[r2SCAN+U] CsNiO2 (Cmce): average volume per atom = 18.9 Å³ per atom
[r2SCAN meta-GGA] EuRh2Ge2 (I4/mmm): maximum atomic magnetic moment μ_max = 6.77 μ_B, magnetization = 0.89 T, modulus of the electron spin polarization P(EF) = 43 %, FM stabilisation energy against the most favourable competing order = 4 meV per magnetic atom
[r2SCAN+U] CsFeSiO4 (F-43m): theoretical Eg^dir = 3.36 eV
[r2SCAN meta-GGA] Sr2GaNbO6 (I4/m): theoretical Eg^dir = 3.90 eV [measured: band gap 3.8 eV (powder, diffuse reflectance)]
[r2SCAN+rVV10] CuMnVO4 (Cmcm): theoretical electronic band gap = 1.28 eV
[HSE06 hybrid DFT] SrCaMgP2 (Cmc2_1): formation enthalpy = -1.14 eV atom⁻¹
[r2SCAN+rVV10] SbAs3Se6 (Pm): average volume per atom = 25.0 Å³ per atom
[HSE06 hybrid DFT] CdC2O4 (I41/amd): theoretical electronic band gap = 6.38 eV
[r2SCAN+rVV10] Au3Cl3F4 (P-1): ρ_calc = 6.47 g/cm^3, decomposition energy ΔEd (compound minus competing phases) = 36 meV/atom, cohesion energy = 2.69 eV atom⁻¹
[r2SCAN+rVV10] NaMnAs (Pnma): average volume per atom = 19.4 Å³ per atom [measured: NaMnAs (P4/nmm): volume 20.87 Å³/atom (diffraction)]
[HSE06 hybrid DFT] B2 rubidium iodide: net spin moment = 0.00 Bohr magnetons per atom
[DFT (PBE)] Cs3CuO3 (R3): formation enthalpy = -0.94 eV atom⁻¹
[r2SCAN meta-GGA] Rb2TlPBr6 (Fm-3m): formation enthalpy = -1.10 eV atom⁻¹
[an optimally tuned hybrid (PBE-based)] double perovskite Ba2InSbO6: optimally tuned αSR = 24.7 %, spread Ω of the Wannier function used in the optimal tuning = 1.26 Å²
[r2SCAN meta-GGA] NiTh2N3 (Immm) (remark: the magnetic order is undecided): maximum atomic magnetic moment μ_max = 0.48 μ_B, magnetization = 0.00 T, modulus of the electron spin polarization P(EF) = 0.0 %, FM stabilisation energy against the most favourable competing order = -1 meV per magnetic atom
[r2SCAN+rVV10] Li2CuSb (P6_3/mmc): ρ_calc = 4.65 g/cm^3, decomposition energy ΔEd (compound minus competing phases) = 36 meV/atom, cohesion energy = 3.00 eV atom⁻¹, density of states at the Fermi level = 0.08 per eV per atom
[r2SCAN meta-GGA] SrCaRu4As4 (P4/mmm): bulk modulus B0 = 90 GPa
[r2SCAN+rVV10] NiMnSe2 (Pmc2_1): maximum atomic magnetic moment μ_max = 4.15 μ_B, magnetization = 0.40 T, modulus of the electron spin polarization P(EF) = 100 %, FM stabilisation energy against the most favourable competing order = 30 meV per magnetic atom
[DFT (PBE)] phosphorus pentoxide (P2O5) (I2_13): net spin moment = 0.00 Bohr magnetons per atom
[r2SCAN meta-GGA] ZrCu2P2 (P-3m1): ρ_calc = 6.04 g/cm^3, decomposition energy ΔEd (compound minus competing phases) = -93 meV/atom, cohesion energy = 4.83 eV atom⁻¹, density of states at the Fermi level = 0.113 per eV per atom
[r2SCAN meta-GGA] YFe3Co2 (P6/mmm): formation enthalpy = -0.09 eV atom⁻¹
[r2SCAN meta-GGA] PdPtBe (Cmcm): net spin moment = 0.00 Bohr magnetons per atom
[DFT (PBE)] LiCoAl2 (P4_2/mnm): formation enthalpy = -0.27 eV atom⁻¹
[r2SCAN meta-GGA] Mn2RuPd3Pt6 (P-3m1): formation enthalpy = -0.30 eV atom⁻¹